[rVV10] MoReTe₄ (space group P-6m2, #187): E_form = 0.05 eV per atom
[vdW-DF2] PtHg2 (space group P4/mmm): mean density of states in a window of roughly ±0.2 eV centred on EF = 0.308 states/eV per atom, avg. Fermi velocity vF = 9.922 10⁵ m/s
[PBE] zinc-blende SiGe: isotropic shear modulus μ (Hill approximation) = 55.28 GPa, Young's modulus (Voigt–Reuss–Hill average) = 133.0 GPa, C11 = 130.2 GPa, C12 = 46.73 GPa, C44 = 66.69 GPa
[MACE-MPA-0 (machine-learned potential)] LiAgTa₂O₆ (space group R3, #146): C44 = 57.71 GPa, νH = 0.258, polycrystalline P-wave velocity = 4.992 km s⁻¹, S-wave velocity of the polycrystalline material = 2.849 km s⁻¹, Debye temperature from elastic constants = 412.8 K
[PBEsol] γ-Ca₃P₂O₈: theoretical energy band gap = 5.55 eV
[PBE] LuYO3 (space group P3m1): hole effective mass mh* harmonically averaged over directions = 0.838 m_e
[PBEsol] NBT (space group R3, #146) (remark: without LO-TO splitting): ω_max(Γ) = 800 cm^-1
[PBEsol] β-trisilicon tetranitride, P63 starting geometry: isotropic shear modulus μ (Hill approximation) = 118.4 GPa, Young's modulus (Voigt–Reuss–Hill average) = 305.5 GPa, C11 = 409.6 GPa, C12 = 191.5 GPa, C13 = 113.2 GPa [measured: shear modulus = 120 GPa (ceramic, 298 K, hot-pressed with MgO sintering aid), Young's modulus = 300 GPa (ceramic, hot-pressed tool material), C11 = 433 GPa (single crystal, Brillouin scattering), C12 = 195 GPa (β, single crystal), C13 = 120 GPa (β, single crystal, single-crystal grains in sintered ceramic)]
[WC] Ga₃AlSb₄ (space group R3m, #160): average volume per atom = 29.3 A^3/atom
[SevenNet-l3i5 (machine-learned potential)] ZrMoN₂ (space group P-6, #174): isotropic shear modulus μ (Hill approximation) = 56.96 GPa, Young's modulus (Voigt–Reuss–Hill average) = 159.3 GPa, C11 = 317.5 GPa, C12 = 251.8 GPa, C13 = 194.3 GPa, C33 = 434.9 GPa
[SevenNet-l3i5 (machine-learned potential)] antiperovskite Sr₃SnO: E_form = -1.52 eV per atom
[PBE] CuIrAl (space group Pmmm, #47) (remark: doubtful: it includes the strain energy of another functional's geometry): E_form = -0.27 eV per atom
[SevenNet-0 (machine-learned potential)] InGa₂AlO₆ (space group R3, #146), uniaxially strained by +1% along [1-100]: average volume per atom = 10.5 A^3/atom
[PBE] Pt2Ni2GeSi3 (space group Pm), +1.2% uniaxial strain along [001]: average volume per atom = 14.2 A^3/atom
[LDA] Fe₂Co (space group Fmmm, #69), biaxial ε∥ = +1.5%, (010) plane: mean density of states in a window of roughly ±0.2 eV centred on EF = 1.052 states/eV per atom, avg. Fermi velocity vF = 3.079 10⁵ m/s, electron spin polarization in an energy window around EF = -27.76 %, highest spin moment of any atom = 2.374 μB
[MACE-MPA-0 (machine-learned potential)] Sn3GeSe4 (space group Imma): average volume per atom = 27.1 A^3/atom